DFT results

Calculations on rhombohedral BaTiO3 (R3m) (-1.5% uniaxial strain along [0001]) with PBE yield a directionally averaged hole effective mass (harmonic mean) of 1.292 m₀, an E_strain of 1.963 meV/atom and a uniaxial stress (tension positive) of -3.184 GPa. With PBE, we obtain for GeS2 (I-42d) (lattice fixed to that of GeSe2) a directionally averaged hole effective mass (harmonic mean) of 2.024 m₀. Calculations on ordered Hf0.5Ti0.5Ge (P4/mmm) with LDA yield an average DOS within approximately ±0.2 eV of the Fermi level of 0.287 states/eV per atom and a ⟨v_F⟩ of 3.529 10⁵ m/s. With PBEsol, we obtain for ZrSnS4 (I-4) an a of 5.644 Å, a c-axis lattice parameter of 10.50 Å, a theoretical density of 3.359 g/cm^3 and a nearest-neighbor distance averaged over all atoms of 2.409 Å. With PBEsol, we obtain for Cu2O (Pn-3m) (pressurized to 10 GPa) an average volume per atom of 11.8 Å³ per atom. Experimentally, Cu2O (Pn-3m) at ambient pressure has a volume of 12.96 Å³/atom (diffraction). Calculations on NaNCO (R3m) with MS2 yield an average volume per atom of 14.0 Å³ per atom. Experiment gives it a volume of 13.93 Å³/atom (diffraction). Calculations on α-Ti (P63/mmc) (-2.4% biaxial strain in the (0001) plane) with PBEsol yield a lowest zone-center optical phonon frequency (negative if imaginary) of 118.4 cm⁻¹, a phonon-limited in-plane resistivity ρ_ab at room temperature of 49.02 micro-ohm cm, a phonon-limited resistivity along the c axis at room temperature of 40.79 micro-ohm cm, an electron-phonon coupling constant λ of 0.533 and an electronic mean free path ℓ at room temperature of 2.885 nm. Measurements on unstrained Ti (P63/mmc) find a resistivity of 45.35 μΩ cm (single crystal, in the basal plane, 273 K). Measurements on unstrained Ti (hcp, P63/mmc) find an electron–phonon coupling constant of 0.38. Measurements on unstrained Ti (hexagonal, P63/mmc) find a resistivity of 48 μΩ cm (single crystal, along c, 298 K). Calculations on AlTiCN (R3m) with MACE-MPA-0 (machine-learned potential) yield an E_form of -0.83 eV per atom.